First-principles data

We ran PBEsol0 on KCrSbAsS7 (P1) and found that its total magnetic moment per atom is 0.27 Bohr magnetons per atom.
When neutral antisite Te on the Se sublattice (Te_Se) in Zn2SeTe (P-4m2) (32-atom host supercell, chemical potentials taken from the elemental phases) is calculated with DFT (PBEsol), the E_f is 0.49 eV.
When substitutional Cl on the S site (Cl_S) (site 2 of 3) in WMoS3Se (P3m1) (16.7% Cl doping) is calculated with DFT (PBEsol) (remark: doubtful), the total spin magnetic moment of the cell is 0.065 Bohr magnetons and the max. atomic spin moment ms is 0.040 Bohr magnetons.
We ran DFT (PBEsol) on NbCo2Ni (P4/mmm) (remark: doubtful: the average over energy may be far from the value at the Fermi level itself, and can even change the other way) and found that its degree of spin polarisation around EF is -34.66 %.
We ran DFT (PBE) on neutral antisite Zr on the Ti sublattice (Zr_Ti) in ZrTiGe2Si2 (F222) (36-site supercell) and found that its electronic density of states near the Fermi level (within about 0.4 eV) is 0.362 states/eV per atom.
When Ti2Sn3S10 (C2/m) is calculated with vdW-DF-cx (remark: doubtful: it includes the strain energy of another functional's geometry), the formation enthalpy is -0.91 eV atom⁻¹.
When WAl5 (P6322) is calculated with DFT-LDA, the a is 4.849 Å, the cell length c is 8.775 Å, the crystal density is 5.925 g/cm^3, the average nearest-neighbor distance ⟨dNN⟩ is 2.721 Å and the minimum distance between any two atoms is 2.718 Å. Experiment gives WAl5 (δ, hexagonal MoAl5-type) a density of 5.71 g/cm³ (X-ray).
We ran DFT (r2SCAN) on ZrTiN2 (P3m1) and found that its electronic density of states near the Fermi level (within about 0.4 eV) is 0.293 states/eV per atom.
When rocksalt zirconium(IV) carbide is calculated with WC, the Poisson's ratio (Voigt–Reuss–Hill average) is 0.207, the isotropic aggregate VP is 8.324 km s⁻¹, the polycrystalline transverse sound velocity is 5.061 km s⁻¹ and the Debye temperature (elastic) is 711.3 K. In the lab, ZrC (Fm-3m) shows a Poisson's ratio of 0.2 (face-centred cubic), a longitudinal speed of sound of 8.24 km/s (298 K) and a Debye temperature of 699 K (experimental value quoted from Chang).
We ran DFT (PBE) on a (010) slab of HfTi2Si3C6 (Cm) (14.5 Å thick film) and found that its surface energy per unit area is 1.69 J/m².
When substitutional In on the Ge site (In_Ge) (site 1 of 2) in Ge2SiN4 (Cc) (1/8 substitution) is calculated with DFT (PBEsol) (remark: doubtful: it includes the strain energy of another functional's geometry), the substitutional energy is 1.93 eV.
When substitutional Si on the As site (Si_As) (site 6 of 7) in Ga4Al3As7 (P1) (1/14 substitution) is calculated with DFT-LDA, the calculated largest spacing between adjacent energy levels near the Fermi level is 0.918 eV and the calculated gap between the highest occupied and lowest unoccupied levels is 0.000 eV.
We ran SCAN on La8SnPb5 (I-4) and found that its electronic density of states near the Fermi level (within about 0.4 eV) is 0.529 states/eV per atom.
When BeAlGaO4 (P2_1/m) is calculated with DFT-LDA, the directionally averaged hole effective mass (harmonic mean) is 2.563 mₑ and the excess enthalpy over a mechanical mixture of P21/m BeGa2O4 and P21/m BeAl2O4 is 8.263 meV atom⁻¹.
When AgSn2 (I4/mmm) is calculated with DFT (PBE), the electronic density of states near the Fermi level (within about 0.2 eV) is 0.405 states/eV per atom.
When substitutional vanadium on the Hf site in HfTiN2 (P4/mmm) (1/8 substitution) is calculated with DFT (PBEsol), the electronic density of states near the Fermi level (within about 0.4 eV) is 0.392 states/eV per atom.
We ran r2SCAN+D3(BJ) on a neutral N monovacancy (V_N) in silver(I) nitrite (Imm2) (32-atom host supercell, chemical potentials taken from the elemental phases) and found that its E_f is 1.25 eV.
We ran PET-OMAD-S (machine-learned potential) on Ge2TeSe (Pm) and found that its Debye temperature (elastic) is 229.3 K.
We ran DFT (PBE) on InSnO3I (Pmmm) and found that its volume per atom is 18.3 Å³ per atom.
We ran rSCAN on Sc2AlGaO6 (R3) and found that its calculated VBM–CBM gap is 5.39 eV.
We ran DFT (r2SCAN) on a neutral In monovacancy (V_In) (site 1 of 2) in c-diindium trioxide (40-site supercell) and found that its avg. 1NN radial relaxation around the defect (+ outward, − inward) is 0.179 Å and its maximum host-atom displacement is 0.192 Å.
We ran DFT (PBEsol) on neutral antisite Be on the Mg sublattice (Be_Mg) in MgBe2As2 (P-3m1) (45-atom host supercell, chemical potentials taken from the elemental phases) and found that its E_f is 1.88 eV.
We ran rev-vdW-DF2 on a freestanding sheet of palladous bromide (R-3m) (2L) and found that its work function Φ is 5.66 eV.
When In2Ga3As5 (Imm2) is calculated with MACE-MPA-0 (machine-learned potential), the isotropic shear modulus μ (Hill approximation) is 25.28 GPa, the polycrystalline Young's modulus (Hill) is 65.89 GPa, the Poisson's ratio (Voigt–Reuss–Hill average) is 0.303, the Vickers hardness predicted by an empirical model is 3.817 GPa, the isotropic aggregate VP is 4.161 km s⁻¹ and the polycrystalline transverse sound velocity is 2.210 km s⁻¹.
We ran DFT (PBEsol) on a neutral P monovacancy (V_P) (site 1 of 2) in boron monophosphide (P-6m2) (36-site supercell) and found that its calculated gap between the highest occupied and lowest unoccupied levels is 0.000 eV.
When As substituting for Se (next to 3 Ta) in TaSnSe4 (P-3m1) (25% As) is calculated with r2SCAN+rVV10, the electronic density of states near the Fermi level (within about 0.4 eV) is 0.237 states/eV per atom.
We ran DFT (PBEsol) on a (110) slab of CoNiSi4 (I4_1/amd) (5.7 Å thick film) and found that its average nearest-neighbor distance ⟨dNN⟩ is 2.293 Å, its slab thickness d between the centres of the outermost atoms is 3.842 Å and its minimum distance between any two atoms is 2.267 Å.
We ran r2SCAN+SOC on substitutional As on the Si site (As_Si) (site 1 of 3) in Pt2Ni6GeSi3 (Pm) (1/6 substitution) and found that its electronic density of states near the Fermi level (within about 0.4 eV) is 0.323 states/eV per atom.
When Mg2Cd3ZnO6 (C2/m) is calculated with DFT (PBE), the me* is 0.18 mₑ.
We ran DFT (PBE) on a neutral interstitial H atom (H_i) in Sr2Zr7O16 (R-3) (25-site supercell) and found that its total spin magnetic moment of the cell is 1 Bohr magnetons and its max. atomic spin moment ms is 0.263 Bohr magnetons.
We ran HSEsol on a (100) slab of In2TeS (Pmn2_1) (8.5 Å thick film) and found that its calculated direct band gap is 1.819 eV.
We ran DFT (PBEsol) on a (010) slab of RuCoNi (P2_1/m) (6.4 Å thick film) and found that its work function Φ is 4.63 eV.